PBEsol with its own U and V predicts that perovskite yttrium orthoferrite (r2SCAN+U relaxed structure) has a spin moment of Fe of 3.88 μB.

Experimentally, TiO2 (I41/amd) has a highest zone-centre phonon of 639 cm⁻¹ (anatase, powder, Raman). hybrid DFT (HSE06) gives anatase titanium dioxide (remark: without LO-TO splitting) a highest zone-center phonon of 639 cm⁻¹.

When YAl3 (P63/mmc) is measured, a = 6.276, c = 4.582 Å. vdW-DF3-opt2 gives α-yttrium trialuminide a lattice constant a of 6.283 Å and a lattice constant c of 4.557 Å.

In experiments on CaF2 (Fm-3m), the longitudinal speed of sound is 6.68 km/s (fluorite, isotropic polycrystal average), the transverse speed of sound is 3.62 km/s (fluorite, isotropic polycrystalline average) and the Debye temperature is 474 K (from Debye-type fit to thermal expansion). DFT-PBE predicts that calcium fluoride (Fm3̄m) has a longitudinal speed of sound of 6.44 km/s, a transverse speed of sound of 3.50 km/s and a Debye temperature of 478 K.